Simulation summary

formula	space group	observed	functional	remark	volume per atom [Å³/atom]
NbMoW₆ intermetallic	Pmmm	-	PET-OMat-S (machine-learned potential)	-	16
Ga₂TeSe	Pnma	-	HSE06+D3	-	28
AgBO2	C2/c	-	HSE06+D3	-	12
Sc₂IrAl intermetallic	P4/mmm	-	r2SCAN	-	18
MgNi2Te3	P6322	-	PBEsol	-	20
Nb5Se4	I4/m	-	PET-MAD-S 1.6 (machine-learned potential)	-	19
IrAl₃ intermetallic	P6₃/mmc	-	rMS-RPBEl	-	15
MgHfZn intermetallic	P4/nmm	-	PBEsol	-	19
potassium strontium bismuth oxide (KSr₂BiO₅)	Immm	-	r2SCAN	-	17
Ca2Pd2Bi	C2/c	-	r2SCAN	-	23
beryllium mercury sulfide (BeHgS₂)	R3m	-	HSE06	-	20
Ba₂CuAsO	P2₁/m	-	r2SCAN	-	25
Hf10MoWCu4	Cmmm	-	PBEsol	doubtful: the cells may differ in a second way, such as a distortion that only some of them made, so their differences needn't come from the stated change	18
Ca₂Ag₂SeTeF₂	P4mm	-	r2SCAN	-	20
Ni₂In₃Au₅Ag₂ intermetallic	Imm2	-	r2SCAN	-	17
hafnium phosphide (Hf₄P₅)	I4/m	-	r2SCAN	-	19
orthorhombic Np	-	volume = 19.22 Å³/atom (diffraction)	PBEsol	-	18
Ba₂Pb intermetallic	Pnma	-	r2SCAN	-	45
In₄SiGeS₁₀	P1	-	r2SCAN	-	28
Ruddlesden–Popper NaPrTiO₄	-	-	PBEsol	-	13
AcBr₂I	Cmcm	-	MACE-MPA-0 (machine-learned potential)	-	35
tungsten aluminum indium oxide (W₂AlInO₈)	P-3m1	-	PBEsol	-	17
Hf2Ti3CN4	I4mm	-	r2SCAN	-	11
radium bismuth oxide (RaBi₂O₆)	C2/m	-	r2SCAN	-	18
K2NaIrBr6	C2/m	-	PBEsol	-	32
SrCa₃Au₂O₄Cl₂	Pm	-	SevenNet-l3i5 (machine-learned potential)	-	20
lanthanum lutetium scandium oxide (La₂LuScO₆)	P3m1	-	PBEsol	-	14
Ga₆As₅N	P31m	-	PET-MAD-S 1.6 (machine-learned potential)	-	20
2H-SnS₂	-	-	r2SCAN+D3(BJ)	-	23
Co₂Ni₅Pt₃Cu₆ intermetallic	P1	-	EAM (force field)	-	12
RuPdGa₂ intermetallic	Fm-3m	-	r2SCAN	-	14
tin silicide (SnSi)	P2₁	-	PBEsol	-	24